Calculations on PdSi4 (Ccce) with DFT-r2SCAN (remark: doubtful) yield a density of states within about 0.2 eV of the Fermi level of 0.163 states/eV per atom. Calculations on Ni₂BC (Cc, no. 9) with PET-OMat-S (machine-learned potential) yield a bulk modulus of 131 GPa. With DFT-r2SCAN, we obtain for monoclinic NaNiO₂ a magnetic moment of 0.25 μB per atom. With r²SCAN+D3(BJ), we obtain for C₆H₆O₄ (P2₁, no. 4) (at 1 GPa) a lattice constant a of 5.412 Å, a lattice constant b of 6.981 Å, a lattice constant c of 7.306 Å, a density of 1.719 g/cm³, a mean distance to the nearest neighbour of 1.162 Å and a shortest distance from H to its first shell of neighbours of 1.076 Å. In experiments on C6H6O4 (P21), a = 5.753, b = 7.029, c = 7.815 Å (single crystal, 173 K, single-crystal X-ray diffraction, on the paper's own axes). With DFT (LDA), we obtain for Rb₂VSeCl₅ (I4mm, no. 107) (remark: doubtful) a hole mass (harmonic mean over directions) of 1.746 m_e. Calculations on TaWMo₂C₄ (P3m1, no. 156) (-1% biaxial strain in the (0001) plane) with DFT-r2SCAN yield a lattice constant a of 2.915 Å, a lattice constant c of 11.41 Å, a density of 11.96 g/cm³, a mean distance to the nearest neighbour of 2.189 Å, a shortest distance from C to its first shell of neighbours of 2.168 Å and a longest distance from C to its first shell of neighbours of 2.259 Å. Calculations on Fe₄NiGa₂ (R3̄m, no. 166) (-1.5% biaxial strain in the (0001) plane) with MS-B86bl yield a density of states within about 0.2 eV of the Fermi level of 0.479 states/eV per atom, a spin polarisation near the Fermi level of 2.28 % and a largest spin moment on one atom of 2.312 μB. Calculations on HfMnRhIr (P4̄2m, no. 111) with PET-OMat-S (machine-learned potential) yield a volume of 15.8 Å³ per atom. Calculations on CaScSb₂ (I4/mmm, no. 139) with DFT-PBEsol yield a formation energy of -0.75 eV per atom. Calculations on RuCo₂NiAl₄ (P4/mmm, no. 123) (+2.4% biaxial strain in the (100) plane) with HSE03 yield a density of states within about 0.2 eV of the Fermi level of 0.236 states/eV per atom, a spin polarisation near the Fermi level of 8.77 % and a largest spin moment on one atom of 1.324 μB. Calculations on As₃N₅ (C2/c, no. 15) with DFT-HSE06 yield a computed smallest direct gap of 3.441 eV. With DFT-HSE06, we obtain for ordered In₀.₈Al₀.₁Ga₀.₁P₀.₆Sb₀.₄ (C2, no. 5) (+3% shear strain between [100] and [010]) a computed band gap of 0.58 eV.